Computed values

Q: What does r2SCAN meta-GGA give for strontium nickel oxide (SrNi<sub>4</sub>O<sub>5</sub>) (space group No. 166)?
A: The largest site-resolved magnetic moment is 1.61 μ_B, the μ_0M_s is 0.00 T and the energy gain of the FM state over the most stable alternative spin configuration is -115 meV per magnetic atom.

Q: What does DFT (PBE) give for LaRuAsO (space group P4/nmm)?
A: The E<sub>form</sub> is -1.90 eV per atom.

Task: estimate the DFT (PBE) result for CsZn4As3 (space group P4/mmm).
Answer: crystallographic density D<sub>x</sub> 5.33 g/cm3, formation energy with respect to competing phases -42 meV/atom, cohesive energy per atom 2.06 eV per atom and DOS at the Fermi level 0.06 per eV per atom

Q: What does r2SCAN meta-GGA give for the Zr-Ir-Be compound ZrIrBe (space group No. 189)?
A: The E<sub>form</sub> is -0.65 eV per atom.

Q: What does r2SCAN meta-GGA give for BaMn2H2 (space group C2/m)?
A: The largest site-resolved magnetic moment is 3.24 μ_B, the μ_0M_s is 0.00 T, the magnitude of the spin polarisation P at the Fermi energy is 0.0 % and the energy gain of the FM state over the most stable alternative spin configuration is -112.4 meV per magnetic atom.

Experiment gives MnO(OH) (P21/c) a formation enthalpy of -577 kJ/mol (monoclinic, 298 K).
Q: What does r²SCAN+U+rVV10 give for gamma-manganese oxyhydroxide (space group No. 14)?
A: The E<sub>form</sub> is -1.70 eV per atom.

Task: estimate the DFT (PBE) result for the Hf-Ru-Be compound HfRu<sub>2</sub>Be<sub>3</sub> (space group No. 191).
Answer: B<sub>0</sub> 173 GPa

Task: estimate the r²SCAN+U result for cobalt manganese fluoride (CoMnF<sub>8</sub>) (space group No. 2).
Answer: magnetic moment per atom 0.60 μB/atom

Q: What does r2SCAN meta-GGA give for Cs<sub>3</sub>SbS<sub>2</sub>F<sub>4</sub> (space group No. 5)?
A: The E<sub>form</sub> is -2.17 eV per atom.

Task: estimate the r2SCAN meta-GGA result for Ni2ZnB (space group C2/m).
Answer: mean atomic volume 9.9 A^3/atom

Q: What does r2SCAN meta-GGA give for barium strontium manganese arsenide (BaSrMn<sub>3</sub>As<sub>4</sub>) (space group No. 38)?
A: The largest site-resolved magnetic moment is 3.94 μ_B, the μ_0M_s is 0.00 T and the energy gain of the FM state over the most stable alternative spin configuration is -444 meV per magnetic atom.

In the lab, PdAsSe (P213) shows a volume of 18.87 Å³/atom (diffraction).
Task: estimate the DFT (PBE) result for PdAsSe (space group No. 198).
Answer: mean atomic volume 19.7 A^3/atom